DFT (PBEsol) predicts that orthorhombic Pt5Ni (Cmmm) has a magnetization M of 0.23 μ_B/atom.

DFT (PBEsol) gives monoclinic Sc2CrCo3 (C2/m) a magnetization M of 0.58 μ_B/atom.

DFT (r2SCAN) gives monoclinic Hf2TiMoSi2 (P21/m) a shortest nearest-neighbor distance of 2.523 Å.

hybrid DFT (HSE06) gives tetragonal Ti3Fe4Ga (P4/mmm) a N(E) within ~0.2 eV of EF of 0.274 states/eV per atom.

hybrid DFT (HSE06) predicts that TiPdIn (P-62m) has a N(E) within ~0.4 eV of EF of 0.523 states/eV per atom, a modulus of rigidity (Hill average) of 50.85 GPa, a polycrystalline Young's modulus (Hill) of 135.5 GPa, a C11 of 223.6 GPa, a C12 of 110.3 GPa and a C13 of 100.1 GPa.

DFT (PBEsol) predicts that the (001) surface of Sr3Au4Cu2 (C2/m) (8.4 Å film) (remark: doubtful) has a N(E) within ~0.2 eV of EF of 0.359 states/eV per atom.

DFT (r2SCAN) gives a tetragonal V4Pt5Au(110) slab (P4/mmm) (3.8 Å thick film) a γ_surf of 2.38 J m-2.

hybrid DFT (HSE06) predicts that a tetragonal ScPd4As2(001) slab (P42/mnm) (4.0 Å thick film) has a N(E) within ~0.2 eV of EF of 0.629 states/eV per atom.

HSE12s+SOC gives a neutral B vacancy (site 2 of 2) in MgTa3B8 (P6/mmm) (48-atom cell) a N(E) within ~0.4 eV of EF of 0.209 states/eV per atom.

PET-OMat-S (machine-learned potential) gives orthorhombic IrNiGe2 (Pmc21) (remark: without LO-TO splitting) a highest optical phonon frequency at Γ of 260 cm-1.

DFT (PBEsol) predicts that a tetragonal UGeO4(001) slab (I41/a) (11.0 Å thick film) has an average nearest-neighbor distance ⟨dNN⟩ of 1.864 Å, a film thickness (nucleus to nucleus) of 9.956 Å and a shortest nearest-neighbor distance of 1.771 Å.

DFT (r2SCAN) gives an orthorhombic Ca2Ir2Ni(100) slab (Immm) (10.8 Å thick film) an average nearest-neighbor distance ⟨dNN⟩ of 2.654 Å, a film thickness (nucleus to nucleus) of 9.033 Å and a shortest nearest-neighbor distance of 2.398 Å.

Experimentally, CuGa0.5Cr0.5O2 (alloy, rhombohedral delafossite, R-3m) has an optical gap of 3.13 eV (film, 300 K, UV-Vis transmittance). HSEsol gives monoclinic Cu2CrGaO4 (C2/m) a calculated largest gap near EF of 2.954 eV, a calculated gap between the highest occupied and lowest unoccupied levels of 2.954 eV and a maximum atom-resolved spin moment of 2.583 Bohr magnetons.

hybrid DFT (HSE06) predicts that a rhombohedral Hf3RhS6(11-20) slab (R-3) (6.1 Å thick film) (remark: doubtful: it includes the strain energy of another functional's geometry) has a γ_surf of 0.58 J m-2.

SG4 gives tin at the silicon position (Sn_{Si}) in orthorhombic Ag2SiS3 (Cmc21) (1 out of 6) a substitution energy E_sub of 0.96 eV.

DFT (r2SCAN) gives SrPd2SnAs (Fmm2) a volume per atom of 21.8 Å³/atom.